RbKTa$_2$O$_6$ (Amm2) by PBE → computed band-gap energy 2.17 eV
YbMg$_2$Bi$_2$ (P$\bar{3}$m1), biaxially strained by -1.2% in the (0001) plane by HSE06 (remark: 4f levels left out) → computed band-gap energy 1.06 eV; vs experiment: unstrained YbMg2Bi2 (P-3m1): band gap = 0.3 eV (powder, thermal gap from Arrhenius fit of intrinsic resistivity)
InAl$_2$GaS$_6$ (R3) by revPBE → computed band-gap energy 1.98 eV
HfZrTi$_2$O$_8$ (P2) by HSE06 → computed band-gap energy 4.44 eV
alpha-Ta2C (P-3m1), at 20 GPa by LDA → computed band-gap energy 0.00 eV; vs experiment: Ta2C (P-3m1) at ambient pressure: band gap = 0 eV (a metal, no gap)
sphalerite-type cadmium selenide by PBE+D3(BJ) → computed band-gap energy 0.57 eV; vs experiment: band gap = 1.7 eV (sphalerite, 300 K, direct)
BaSrHf2O6 (Fm-3m) by PBEsol (remark: doubtful) → computed band-gap energy 3.71 eV
AlIn$_3$P$_4$ (P$\bar{4}$3m) by HSE06@PBE → computed band-gap energy 1.99 eV; vs experiment: AlIn3P4 (alloy, P63mc): band gap = 2.05 eV (nanostructure, 300 K, cathodoluminescence)
magnesium germanium nitride (P3m1), biaxially strained by -2.25% in the (0001) plane by PBE0 → computed band-gap energy 2.32 eV; vs experiment: MgGeN2 (Pna21): band gap = 4.28 eV (film, optical transmittance)
platinum diselenide (P$\bar{3}$m1), cell parameters taken from SnSe$_2$ by LDA → computed band-gap energy 0.26 eV; vs experiment: PtSe2 (1T, P-3m1): band gap = 0.62 eV (film, bilayer, scanning tunneling spectroscopy)
WNbS$_4$ (P$\bar{6}$m2), 1.5 GPa by optB88-vdW → computed band-gap energy 0.00 eV
BiSbSe$_3$, two-dimensional crystal, in-plane ε$_{xx}$ = ε$_{yy}$ = +1.2% by LDA → computed band-gap energy 0.55 eV
SrMg (Pm-3m), on the lattice of SrHg by PBE+SOC → computed band-gap energy 0.00 eV
TaNbO$_5$ (P2$_1$/m), [001]–[010] shear strain: +2.25% by HSE06@PBE (remark: doubtful: the step to a band edge, which was taken from another method's bands, may not hold here) → computed band-gap energy 4.00 eV
Ga$_3$AlN$_4$ (P3m1), [0001]–[1$\bar{1}$00] shear strain: +2.4% by PBE → computed band-gap energy 2.28 eV; vs experiment: Al0.25Ga0.75N (alloy, amorphous): optical gap = 4.1 eV (film, from transmission cutoff near 300 nm, UV-visible transmission)
ScInO$_3$ (R$\bar{3}$), +1% equibiaxial strain in (0001), other strain components zero by r2SCAN → computed band-gap energy 3.49 eV
Mo$_3$WS$_8$, two-dimensional crystal, in-plane ε$_{xx}$ = ε$_{yy}$ = +3.2% by PBEsol → computed band-gap energy 0.92 eV
MnLi (Pm-3m), on the lattice of MnV by LDA → computed band-gap energy 0.00 eV
BiAsSe$_2$ (P3m1) by vdW-DF-cx → computed band-gap energy 0.00 eV
YAl5N6 (P3m1), +1.5% biaxial strain in the (11-20) plane by HSE06@PBE → computed band-gap energy 3.65 eV
lithium orthothiophosphate (I$\bar{4}$2m), biaxially strained by +1.5% in the (110) plane by GW (G0W0@PBEsol) → computed band-gap energy 4.53 eV
Pb$_6$S$_5$Se (C2/m), 4 GPa by LDA (VWN) (remark: doubtful: the gap is so narrow that the bands may be crossed or inverted) → computed band-gap energy 0.07 eV
Ge$_4$SSe$_3$ (Pm), uniaxial strain ∥ [100]: +3.6% by GW (G0W0@PBEsol) → computed band-gap energy 1.38 eV; vs experiment: GeS0.25Se0.75 (alloy, Pnma): band gap = 1.27 eV (nanostructure, diffuse reflectance)
table salt by PBEsol → computed band-gap energy 4.83 eV; vs experiment: band gap = 8.6 eV (NaCl structure)